* tetragonal CuSO4 [I-4]: r²SCAN density 3.479 g/cm³, mean distance to the nearest neighbour 1.558 Å, lattice constant a 5.546 Å, lattice constant c 4.953 Å, mean distance from the Cu site to its 4 nearest neighbours 1.937 Å; vs experiment: CuSO4 (chalcocyanite, Pnma): density 3.902 g/cm³ (synthetic, from X-ray cell)
* orthorhombic HgInNO [Pmc21]: r²SCAN density 8.593 g/cm³, mean distance to the nearest neighbour 2.142 Å, lattice constant a 3.759 Å, lattice constant c 5.829 Å, mean distance from the Hg site to its 4 nearest neighbours 2.314 Å
* orthorhombic PtRh [Pmmn]: r²SCAN density 16.99 g/cm³, mean distance to the nearest neighbour 2.691 Å, lattice constant a 2.739 Å, lattice constant b 3.867 Å, lattice constant c 5.500 Å, mean distance from the Rh site to its 12 nearest neighbours 2.731 Å
* monoclinic LiGeTaO5 [C2/c]: r²SCAN density 5.880 g/cm³, mean distance to the nearest neighbour 1.830 Å, lattice constant a 6.315 Å, lattice constant b 9.075 Å, lattice constant c 7.353 Å, β of the conventional cell 114.1 °; vs experiment: a = 7.589, b = 8.13, c = 7.509 Å (diffraction structure determination, on the paper's own axes)